Computed values

1. MnCoNi₁₀ (space group C2/m): HSE volume 11.3 Å³ per atom
2. TiInSeS (space group R3m): SevenNet-0 (machine-learned potential) volume 22.5 Å³ per atom
3. NiCu₂In₄ (space group R-3m), under biaxial strain of +1% in the (0001) plane: PET-MAD-S 1.6 (machine-learned potential) volume 19.4 Å³ per atom
4. Cu₄SnSb (space group R-3m): r²SCAN volume 16.8 Å³ per atom
5. SrAuZn₂Sn (space group I4mm): r²SCAN volume 22.6 Å³ per atom
6. GaAl₃N₃As (space group Cm), external pressure of 6 GPa: LDA volume 12.5 Å³ per atom
7. HfZr₂ (space group P6/mmm): r²SCAN volume 22.6 Å³ per atom
8. RaTe₃ (space group P-42₁m): PET-MAD-S 1.6 (machine-learned potential) (remark: doubtful: it relaxed to a cell whose proportions differ from the given one's by over 8%) volume 38.8 Å³ per atom
9. CaCP₂ (space group R-3m): GGA-PBEsol volume 26.3 Å³ per atom
10. RuPt₇ (space group Fm-3m): revTPSS volume 14.8 Å³ per atom
11. Zr4ZnInN2 (space group P-6m2): r2SCAN+rVV10+SOC volume 16.7 Å³ per atom
12. zinc-blende ZnO: r2SCAN+D3(BJ) volume 11.7 Å³ per atom; vs measured: ZnO (P63mc): volume = 11.90 Å³/atom (298 K, diffraction)